Simulation summary

Q: What does PBE+U give for CsKCrF₅ [Cmcm]?
A: The volume is 19.0 A^3/atom.

Q: What does DFT (PBEsol) give for hexagonal WSi2 [P6222] (-2% biaxial strain in the (11-20) plane)?
A: The energy relative to the unstrained structure is 18.94 meV atom⁻¹ and the mean in-plane stress σ_∥ (positive = tensile) is -11.78 GPa.

Q: What does DFT (PBEsol) give for GaAlPSb [R3m]?
A: The theoretical density is 4.216 g/cm3, the mean nearest-neighbour (NN) spacing is 2.446 angstrom, the a is 4.103 angstrom, the unit cell dimension c is 20.21 angstrom and the average of the 4 shortest interatomic distances from the P site is 2.442 angstrom.

Q: What does DFT (PBEsol) give for GaAlN₂ [Pmn2₁] (+3% biaxial strain in (100), no Poisson relaxation)?
A: The hole effective mass (harmonic mean over directions) is 0.542 mₑ, the energy relative to the unstrained structure is 26.84 meV atom⁻¹ and the mean in-plane stress σ_∥ (positive = tensile) is 12.53 GPa.

Q: What does DFT (PBE) give for Fe₂Sb [P4/nmm] (remark: not the ground state; doubtful)?
A: The volume is 15.6 A^3/atom.

Q: What does DFT (PBEsol) give for Ge₂SSe [P2₁/c]?
A: The calculated E_g is 0.86 eV.
Experiment gives Ge2SSe (alloy, Pnma) a band gap of 1.38 eV (polarised absorption and photoreflectance).

Q: What does DFT (PBEsol) give for HfGeTi2O8 [P2] (-1.2% biaxial strain in the (001) plane)?
A: The energy relative to the unstrained structure is 3.297 meV atom⁻¹ and the mean in-plane stress σ_∥ (positive = tensile) is -3.570 GPa.

Q: What does DFT (PBE) give for Ge₂N₂O [Cmc2₁] (ε_[010] = +1%, uniaxial)?
A: The calculated E_g is 2.69 eV.

Q: What does PET-OMat-S (machine-learned potential) give for H₂PbCo₂As₂O₁₀ [C2/m]?
A: The bulk modulus B is 75 GPa.

Q: What does DFT (PBEsol) give for Cs₂PbSnI₆ [P4/m] (remark: without LO-TO splitting)?
A: The maximum zone-center phonon frequency (no LO-TO splitting) is 113 1/cm.

Q: What does DFT (PBE) give for Nb2O5 [Pbam]?
A: The E − E(I4/mmm) is -61.56 meV atom⁻¹.

Task: estimate the DFT (PBE) result for Mg₁₀TlAl [C2] (with the lattice vectors of Mg₁₀TlIn).
Answer: electronic density of states near the Fermi level (within about 0.4 eV) 0.415 states/eV per atom

Task: estimate the HSE06@PBE result for Ga₃AlN₄ [P3m1] (-1.2% equibiaxial strain in (101̄0)).
Answer: calculated minimum vertical band gap 3.767 eV
When Ga3AlN4 (alloy, P63mc) is measured, the band gap is 3.95 eV (film, 106 nm, 300 K, spectroscopic ellipsometry).

Q: What does EAM (force field) give for PdAuAg2 [Pmm2]?
A: The volume is 16.3 A^3/atom.

Task: estimate the DFT (PBEsol) result for Y₂ScIn₃N₆ [C2] (uniaxial ε_[001] = +2.4%, ε_⊥ = 0).
Answer: CBM effective mass 0.16 mₑ

Q: What does PET-OMAD-S (machine-learned potential) give for HfSiC2 [P63mc] (at 6 GPa)?
A: The volume is 12.6 A^3/atom.

Q: What does DFT (PBEsol) give for Fe4PtNi3 [C2/m] (+2% biaxial strain in the (001) plane)?
A: The electronic density of states near the Fermi level (within about 0.2 eV) is 0.633 states/eV per atom, the spin polarisation of the electronic states near the Fermi level is -46.49 %, the highest spin magnetic moment among all atomic sites is 2.662 Bohr magnetons, the energy relative to the unstrained structure is 12.54 meV atom⁻¹ and the mean in-plane stress σ_∥ (positive = tensile) is 8.393 GPa.

Task: estimate the DFT (PBEsol) result for Ta₅NbN₆ [Cm] (uniaxial ε_[100] = +3%, ε_⊥ = 0) (remark: doubtful).
Answer: electronic density of states near the Fermi level (within about 0.4 eV) 0.120 states/eV per atom

Task: estimate the DFT (PBE) result for ScAlN2 [Cm].
Answer: energy per atom referenced to the P3m1 atomic arrangement -20.63 meV atom⁻¹

Q: What does MACE-MPA-0 (machine-learned potential) give for Ga₂PAs [R3̄m]?
A: The formation energy from the elements is -0.07 eV per atom.

Task: estimate the PET-MAD-S 1.6 (machine-learned potential) result for hexagonal ZnTe [P6₃mc].
Answer: bulk modulus B 47 GPa
In the lab, ZnTe (cubic ZnS type, F-43m) shows a bulk modulus of 51 GPa (mean cation polyhedral modulus, equals crystal's by symmetry).

Task: estimate the DFT (PBEsol) result for BaZnSeTe [R3m] (with the lattice vectors of SrZnSeTe).
Answer: mean nearest-neighbour (NN) spacing 2.854 angstrom and average of the 6 shortest interatomic distances from the Ba site 3.223 angstrom

Q: What does DFT (PBE) give for HfTiMoN₃ [I4mm] (remark: doubtful: the k-mesh, or the interpolation on it, may be too coarse)?
A: The electronic density of states near the Fermi level (within about 0.2 eV) is 0.401 states/eV per atom.

Q: What does LAK give for TiO₂ [Fd3̄m] (remark: doubtful)?
A: The hole effective mass (harmonic mean over directions) is 1.378 mₑ.
Experimentally, TiO2 (anatase, I41/amd) has a hole mass of 0.8 m_e.

Q: What does DFT (r2SCAN) give for ZrRuN₂ [R3̄m] (remark: without LO-TO splitting)?
A: The maximum zone-center phonon frequency (no LO-TO splitting) is 591 1/cm.

Task: estimate the RPBE result for Zr4Co4Sb3As [P-43m].
Answer: elastic stiffness coefficient c44 66.77 GPa, Poisson's ratio (Voigt–Reuss–Hill average) 0.261, longitudinal sound speed in the polycrystalline material 5.556 km s⁻¹, polycrystalline shear wave velocity 3.160 km s⁻¹ and Debye temperature Θ_D from the average sound velocity 393.1 K

Q: What does DFT (r2SCAN) give for B2 ScRu?
A: The elastic stiffness coefficient c44 is 44.83 GPa, the Poisson's ratio (Voigt–Reuss–Hill average) is 0.329, the longitudinal sound speed in the polycrystalline material is 5.568 km s⁻¹, the polycrystalline shear wave velocity is 2.811 km s⁻¹ and the Debye temperature Θ_D from the average sound velocity is 369.3 K.

Q: What does GFN1-xTB (tight binding) give for NbWS3Se [P3m1] (-1.5% biaxial strain in the (0001) plane) (remark: doubtful: it relaxed to a cell whose proportions differ from the given one's by over 8%)?
A: The electronic density of states near the Fermi level (within about 0.2 eV) is 0.746 states/eV per atom, the energy relative to the unstrained structure is 4.304 meV atom⁻¹ and the mean in-plane stress σ_∥ (positive = tensile) is -2.885 GPa.

Q: What does PET-OMAD-S+D3(BJ) (machine-learned potential) give for AgInCl₄ [C2/m] (+1.5% biaxial strain in (100), no Poisson relaxation)?
A: The lowest q = 0 optical phonon frequency ν_opt (minus sign if imaginary) is 34.47 1/cm.

Task: estimate the SevenNet-0+D3(BJ) (machine-learned potential) result for ZrF₄ [Ccce].
Answer: formation energy from the elements -3.57 eV per atom
Experimentally, ZrF4 (C2/c) has a formation enthalpy of -445 kcal/mol (single crystal, 298 K).

Q: What does rVV10 give for WMo₃Te₈ [Imm2]?
A: The formation energy from the elements is -0.13 eV per atom.

Task: estimate the PBE0@PBE result for Zn₃Sb₂O₈ [P2₁/c].
Answer: calculated minimum vertical band gap 3.683 eV